crystal  space group  case  functional  remark  result  experiment
Cs2CdF2Cl2  P4/mmm  -  PBE0  -  calculated band gap 5.54 eV  -
SnSi4CGe4  Cm  +0.8% biaxial strain in the (001) plane  GFN1-xTB (tight binding)  -  calculated band gap 0.00 eV  -
CuPt-ordered Ga2PAs  -  -  rSCAN  -  calculated band gap 1.48 eV  Ga2PAs (alloy, F-43m): band gap = 2.0 eV (300 K)
Na2ClBr  #166  -  GW (G0W0@PBE)  -  calculated E_g^dir 6.862 eV  -
Sc4Y3N7  #12  C2/m ordering, 52% unlike pairs  DFT (r2SCAN)  -  D_calc 5.007 g/cm3; avg. NN distance r_NN 2.270 angstrom; lattice parameter along the a axis 14.43 angstrom; unit cell dimension b 3.318 angstrom; unit-cell parameter c 8.142 angstrom; conventional unit cell angle β 112.1 deg  -
L10 PdMn  #123  -  DFT (PBE)  not the ground state  avg. Fermi velocity v_F 5.892 10⁵ m/s; spin polarization near E_F -37.97 %; largest local magnetic moment (spin contribution) 3.950 Bohr magnetons  PdMn (CuAuI type, P4/mmm): ordered moment = 4.4 μB (for Mn, 298 K, neutron diffraction)
Pb2MgSe2Te  P-3m1  +2.4% uniaxial strain along [0001]  DFT (PBEsol)  without LO-TO splitting  highest-frequency Γ mode without LO–TO splitting 213 1/cm  -
FeB-type titanium monoboride  -  biaxially strained by +3% in the (100) plane  DFT (PBE)  -  distance from titanium to the furthest atom in its first coordination sphere 2.649 angstrom; relative change in the (100) interplanar spacing -1.363 %  -